DFT results

Compound  Symmetry  System  experiment  Functional  Calculated widest gap near the Fermi level [eV]  Calculated gap between filled and empty levels [eV]  Net spin moment of the cell [μB]  Largest spin moment on one atom [μB]
ordered Al<sub>1.5</sub>Ga<sub>0.5</sub>O<sub>3</sub>  R3  Sn<sub>Al</sub> (site 2 of 3), 8.33% Sn  Al1.5Ga0.5O3 (alloy, R-3c): band gap = 7.88 eV (film, XPS energy-loss onset)  PBEsol0  3.994  1.691  0.988  0.376